r²SCAN+rVV10 predicts that Bi2O3 [Pbcn] has a volume of 17 Å³ per atom. Experimentally, Bi2O3 (P-421c) has a volume of 16.88 Å³/atom (diffraction).
r²SCAN+rVV10 gives C6H8Br2O2S [P-1] a number of electrons in occupied 2p states per C atom of 2.9, a normalized first moment of the occupied C 2p projected density of states about the VBM of -4.84 eV, a number of electrons in occupied 1s states per H atom of 0.7, a normalized first moment of the occupied H 1s projected density of states about the VBM of -5.65 eV, a number of electrons in occupied 2p states per O atom of 4.8 and a normalized first moment of the occupied O 2p projected density of states about the VBM of -3.04 eV.
r²SCAN+rVV10 gives C7H3AgN2O6 [P2_1/c] a V_zz(Ag) of -13.9 ×10²¹ V/m² and an asymmetry parameter of the electric field gradient at Ag of 0.34.
r²SCAN+rVV10 predicts that ordered RbHg0.5Cd0.5Br3 [C2/m] has an E_above_hull of 36 meV atom⁻¹, an E_coh per atom of 2.54 eV atom⁻¹, a density of 4.92 g/cm³ and a heat of formation with spin-orbit effects included of -1.268 eV atom⁻¹.
r²SCAN+U predicts that Ca2CrF8 [P-1] has a ⟨q_Bader⟩(Ca) of 1.71 e, a ⟨q_Bader⟩(Cr) of 2.35 e and a ⟨q_Bader⟩(F) of -0.72 e.
r²SCAN+rVV10 predicts that Li2BaGeTeSe3 [Cm] has a V_zz(Li) of 0.151 ×10²¹ V/m², an asymmetry parameter of the electric field gradient at Li of 0.17, a magnitude of the Li quadrupole coupling constant of 0.146 MHz, a highest NQR transition frequency for Li of 0.073 MHz, a V_zz(Ba) of -2.28 ×10²¹ V/m² and an asymmetry parameter of the electric field gradient at Ba of 0.47.
r2SCAN predicts that AlCuFe [P4/nmm] has a local magnetic moment on Fe of 2.48 μB and a local magnetic moment on Al of -0.06 μB.
r2SCAN gives antiperovskite TlSm3C an ε_2^inter(0.5 eV) of 30, an ε_2^inter(0.75 eV) of 23, an ε_2^inter(1 eV) of 19, an ε_2^inter(1.25 eV) of 15, an ε_2^inter(1.5 eV) of 18 and an ε_2^inter(2 eV) of 19.
r2SCAN predicts that In3Au5 [Cmmm] has a ħω_p (intraband, unscreened) of 7.64 eV, a lowest principal unscreened plasma frequency of 6.99 eV, a ħω of the lowest plasmon of 10.17 eV, a −ε_1/ε_2 at 633 nm of 1.4, an absorptance averaged over the solar spectrum in the opaque limit of 17 % and a visible transmittance T_vis at a film thickness of 10 nm of 23 %.
r²SCAN+rVV10 gives U2ZnRb2S6 [C2/m] a volume magnetization μ_0M of 0.15 T and a Fermi-level spin polarization of 100 %.
r2SCAN predicts that Zn3Ir4Zr2 [C2/m] has a ⟨q_Bader⟩(Zr) of 1.76 e, a ⟨q_Bader⟩(Ir) of -1.09 e and a ⟨q_Bader⟩(Zn) of 0.29 e.
r2SCAN predicts that Ga2Ru2Y2C [C2/m] has an ε_2^inter(3 eV) of 12 and an ε_2^inter(5 eV) of 7.7.